Simulation summary

Q: What does mBEEF give for SrSiVSbO8 [P3]?
A: The mean electron mass is 0.89 electron masses.

Task: estimate the HSE result for CoCuInSb [P2/m] (remark: doubtful: it includes the strain energy of another functional's geometry).
Answer: energy of formation 0.11 eV per atom

Task: estimate the SevenNet-0 (machine-learned potential) result for Ba4CuPdSi6 [Fmm2, No. 42].
Answer: shear modulus (Hill average) 18.78 GPa, Young's modulus (Hill average) 50.15 GPa, Poisson's ratio (Hill average) 0.335, longitudinal speed of sound in a polycrystal 3.992 km/s, transverse speed of sound in a polycrystal 1.989 km/s and elastic Debye temperature 224.6 K

Q: What does LDA give for Hf2TaMn3 [R-3m]?
A: The net moment is 0.31 μB per atom.

Q: What does PET-OMat-S (machine-learned potential) give for RbLaAs [Imm2]?
A: The energy of formation is -0.45 eV per atom.

Task: estimate the GGA-PBEsol result for Ti2WHf3 [P4/mmm, No. 123].
Answer: volume 18.8 Å³ per atom

Task: estimate the HSE result for ScTa2Al4 [I4/mmm] (remark: without LO-TO splitting).
Answer: top optical phonon 422 cm⁻¹

Q: What does rev-vdW-DF2 give for W2ReS4Se2 [Cm, No. 8]?
A: The volume is 18.6 Å³ per atom.

Task: estimate the r²SCAN result for Mn6Fe3Co2Ni [Cm, No. 8].
Answer: lattice constant a 8.902 Å, lattice constant b 7.304 Å, lattice constant c 8.533 Å, density 9.191 g/cm³, mean distance to the nearest neighbour 2.380 Å and β of the conventional cell 118.6 °

Q: What does r2SCAN+rVV10 give for IrCu11 [C2/m, No. 12]?
A: The energy of formation is 0.03 eV per atom.

Task: estimate the PET-MAD-S 1.6 (machine-learned potential) result for orthorhombic lanthanum cuprate (under uniaxial strain of -1.5% in the [010] direction).
Answer: volume 13.5 Å³ per atom
As measured, unstrained La2CuO4 (Cmce) has a volume of 13.63 Å³/atom (diffraction).

Task: estimate the SCAN result for Na2BeGeSb2 [P3m1, No. 156].
Answer: energy of formation -0.22 eV per atom

Task: estimate the PET-OMat-S (machine-learned potential) result for ZrPtSi3 [P2/m].
Answer: shear modulus (Hill average) 62.76 GPa, Young's modulus (Hill average) 164.3 GPa, Poisson's ratio (Hill average) 0.309, longitudinal speed of sound in a polycrystal 5.570 km/s, transverse speed of sound in a polycrystal 2.927 km/s and elastic Debye temperature 380.5 K

Task: estimate the PET-OMat-S (machine-learned potential) result for Fe5Pt4Mn [P4/mmm, No. 123].
Answer: elastic constant C44 113.9 GPa, Poisson's ratio (Hill average) -0.049, longitudinal speed of sound in a polycrystal 3.559 km/s, transverse speed of sound in a polycrystal 2.575 km/s and elastic Debye temperature 348.3 K

Q: What does OFR2 give for AuAgCu2In [R3m, No. 160]?
A: The energy of formation is 0.12 eV per atom.

Q: What does r²SCAN give for Al4ZrGeS10 [Amm2] (+1% biaxial strain in the (100) plane, other dimensions held)?
A: The hole mass (harmonic mean over directions) is 0.561 m_e, the energy relative to the unstrained cell is 2.036 meV/atom and the mean in-plane stress, positive in tension is 1.639 GPa.

Task: estimate the PET-MAD-S 1.6 (machine-learned potential) result for Ba2Hg2AsSbF2 [P4mm, No. 99].
Answer: energy of formation -1.89 eV per atom

Q: What does AM05 give for LiGeBiTe3 [P3m1, No. 156]?
A: The computed smallest direct gap is 0.974 eV.

Q: What does GGA-PBEsol give for FeB-type manganese monoboride [Pnma, No. 62]?
A: The energy of formation is -0.14 eV per atom.
As measured, it has a formation enthalpy of -75.3 kJ/mol (298 K).

Q: What does mBJ give for RbK2Cu3Bi2 [R-3m, No. 166]?
A: The computed smallest direct gap is 1.644 eV.

Task: estimate the GGA-PBEsol result for YPt5 [Cm] (on the lattice of PuPt5).
Answer: density of states within about 0.4 eV of the Fermi level 0.859 states/eV per atom

Task: estimate the GGA-PBEsol result for BiScTe3 [R3m, No. 160] (remark: doubtful).
Answer: mean electron mass 0.46 electron masses

Task: estimate the HSE result for Nb3Cu [P4/nmm, No. 129].
Answer: density of states within about 0.2 eV of the Fermi level 0.673 states/eV per atom

Task: estimate the GGA-PBEsol result for SrNiF4 [Cmcm, No. 63].
Answer: net moment 0.33 μB per atom